{"compound": "BaSnO2", "space_group": "P2_1/c", "method": "SevenNet-l3i5+D3(BJ) (machine-learned potential)", "formation enthalpy [eV atom⁻¹]": -2.09}
{"compound": "Sb4SeTe5", "space_group": "Cm", "method": "MACE-MPA-0 (machine-learned potential)", "formation enthalpy [eV atom⁻¹]": -0.18}
{"compound": "MgFeClI3", "system": "two-dimensional crystal", "method": "LAK", "largest atomic spin magnetic moment [Bohr magnetons]": 3.539}
{"compound": "LiPdGa2", "space_group": "Fm-3m", "method": "DFT-r2SCAN", "a-axis lattice constant [Å]": 6.111, "lab value": "a = 6.055 Å (diffraction)"}
{"compound": "Hf4PtS8TeSe", "system": "two-dimensional crystal", "method": "DFT-PBE", "calculated energy band gap [eV]": 0.17}
{"compound": "ThCr2Si2-type BaRh2As2", "method": "DFT-PBEsol", "mean density of states in a window of roughly ±0.2 eV centred on EF [states/eV per atom]": 0.645}
{"compound": "ReFe3", "space_group": "P63/mmc", "method": "DFT-PBE", "a-axis lattice constant [Å]": 5.082, "unit-cell parameter c [Å]": 4.051}
{"compound": "Al8C3Si2Ge", "space_group": "Cm", "method": "DFT-PBE", "mean density of states in a window of roughly ±0.4 eV centred on EF [states/eV per atom]": 0.194}
{"compound": "Zn2GeSiN4", "space_group": "Pc", "method": "MACE-MPA-0 (machine-learned potential)", "formation enthalpy [eV atom⁻¹]": -0.54}
{"compound": "NbFeSb", "space_group": "F-43m", "system": "neutral Sb-on-Nb antisite, 24-atom cell, from the pure elements", "method": "MS2", "defect formation enthalpy ΔHf [eV]": 1.35}
{"compound": "HfNbCN", "space_group": "R3m", "system": "neutral Hf on the Nb site, 28-atom cell, from the pure elements", "method": "DFT-r2SCAN", "defect formation enthalpy ΔHf [eV]": -1.30}
{"compound": "YMn6Sn3SiGe2", "space_group": "P-6m2", "method": "MACE-MPA-0 (machine-learned potential)", "G_VRH [GPa]": 71.81, "VRH Young's modulus [GPa]": 172.8, "highest Γ-point phonon frequency of the simulation cell [cm⁻¹]": 253.5, "mixing energy relative to YMn6Sn4Ge2 and YMn6Si4Ge2 in the P6/mmm structure [meV/atom]": 37.65, "ν (Hill average)": 0.203, "longitudinal sound velocity vl (polycrystalline) [km/s]": 5.078}
{"compound": "Pb4CdSe5", "space_group": "I4/mmm", "method": "RPBE", "calculated largest Eg near the Fermi energy [eV]": 0.489, "calculated electronic gap between occupied and empty levels [eV]": 0.489}
{"compound": "hexagonal CdSe", "system": "(10-10) surface plane, 15.2 Å film", "method": "DFT-r2SCAN", "valence band maximum below the vacuum level [eV]": 5.96, "lab value": "CdSe (P63mc): ionisation energy 6.62 eV (photoemission)"}
{"compound": "HfZrGeSiO8", "space_group": "I-4", "method": "DFT-PBE", "Debye temperature from elastic constants [K]": 560.3}
{"compound": "NaZnSb", "system": "(100)-oriented slab, about 9 Å thick, with Mg for the outermost Zn", "method": "DFT-PBE", "calculated direct gap Eg,dir [eV]": 0.319}
{"compound": "B20 PtAl", "method": "SevenNet-0 (machine-learned potential)", "V/N [Å³/atom]": 14.9}
{"compound": "Bi2O2Se", "space_group": "I4/mmm", "method": "HSE06@PBE", "calculated largest Eg near the Fermi energy [eV]": 1.208, "calculated electronic gap between occupied and empty levels [eV]": 1.208}
{"compound": "MgAlB4", "space_group": "Immm", "method": "LAK", "mean density of states in a window of roughly ±0.4 eV centred on EF [states/eV per atom]": 0.121}
{"compound": "Si5CGe4", "space_group": "Imm2", "system": "(100) surface plane, 7.5 Å film", "method": "DFT-PBE", "remark": "doubtful: it includes the strain energy of another functional's geometry", "E_surf [J/m²]": 1.00}
{"compound": "Li4Rh2ZnPb", "space_group": "R3m", "method": "DFT-PBEsol", "a-axis lattice constant [Å]": 4.333, "unit-cell parameter c [Å]": 21.16}
{"compound": "In2GaPAs2", "space_group": "P3m1", "method": "DFT-PBEsol", "formation enthalpy [eV atom⁻¹]": -0.22}
{"compound": "Ca2CuO3", "space_group": "Immm", "system": "(001) surface plane, 18.1 Å film", "method": "optB88-vdW", "workfunction [eV]": 2.86}
{"compound": "MgScSe2I", "space_group": "I-4m2", "method": "DFT-PBEsol", "a-axis lattice constant [Å]": 4.260, "unit-cell parameter c [Å]": 15.94, "density [g/cm^3]": 4.066, "mean NN distance [Å]": 2.650, "shortest interatomic contact [Å]": 2.554}